First-principles data

formula	symmetry	system	theory	remark	enthalpy of formation [eV per atom]	observed
Hf5RuZn4	P4/mmm	-	HSE06	doubtful: it includes the strain energy of another functional's geometry	-0.35	-
AuBO2	C2/c	-	N12	doubtful: it includes the strain energy of another functional's geometry	-1.36	-
WTi$_{3}$Mo$_{2}$C$_{6}$	C2/m	-	SevenNet-0 (machine-learned potential)	-	-0.54	-
NaBa$_{3}$SrTa$_{3}$O$_{12}$	R$\bar{3}$m	-	PBEsol	-	-2.97	-
silver chloride	R3m	-	HSE06	doubtful: it includes the strain energy of another functional's geometry	-0.60	AgCl (cubic, Fm-3m): formation enthalpy = -127 kJ/mol, or -0.6581 eV/atom (298 K)
Ti3Nb2	I4/mmm	-	r2SCAN+D3(BJ)	-	0.08	-
GaGe$_{3}$C$_{3}$N	Pm	-	LDA	-	0.12	-
SrZnIn2Sn	I4mm	-	r2SCAN+D3(BJ)	-	-0.41	-
Sn$_{3}$Mg$_{2}$Se$_{2}$Te$_{3}$	Immm	-	PBEsol	-	-0.57	-
Ca2YAgSe4	P2/m	-	MS-PBEl	-	-1.60	-
Ca2RhPd3Ge4	P-4m2	-	optB88-vdW	-	-0.61	-
FeRhNi$_{2}$	I4/mmm	-	PET-OMat-S (machine-learned potential)	-	-0.04	-
LiSc$_{2}$BiO$_{6}$	R3	-	PBEsol	-	-2.40	-
BaBi$_{2}$O$_{6}$	P$\bar{3}$1m	-	SevenNet-0+D3(BJ) (machine-learned potential)	-	-1.48	-
CoNi$_{4}$	C2/m	-	MACE-MPA-0 (machine-learned potential)	-	0.00	-
tantalum pentoxide	C2/m	-	HSE06	-	-2.85	Ta2O5 (β, orthorhombic): formation enthalpy = -2047.3 kJ/mol
CaCu2Ge	P63/mmc	-	r2SCAN+SOC	doubtful: it includes the strain energy of another functional's geometry	-0.30	-
MgAg$_{2}$SnTeSe$_{3}$	Cm	-	r²SCAN	-	-0.52	-
Ti$_{6}$AsPO	Cm	-	mBEEF	doubtful: it includes the strain energy of another functional's geometry	-1.28	-
Ta5Nb2C7	R-3m	-	LDA	doubtful: it includes the strain energy of another functional's geometry	-0.63	-
Sr4Al2InPbBi8	Pmm2	-	r²SCAN	-	-0.40	-
zirconium ditelluride	C2/m	-	optB88-vdW	doubtful: it includes the strain energy of another functional's geometry	-0.84	ZrTe2 (P-3m1): formation enthalpy = -294.1 kJ/mol (powder, 298.15 K, fluorine combustion calorimetry)
ordered Hf$_{0.5}$Ti$_{0.5}$Se$_{1.5}$Te$_{0.5}$	Pm	nanosheet, 1 monolayer	r²SCAN	doubtful: it includes the strain energy of another functional's geometry	-1.27	-
YSc$_{3}$C$_{2}$S$_{2}$	P3m1	-	HSE06	-	-1.48	-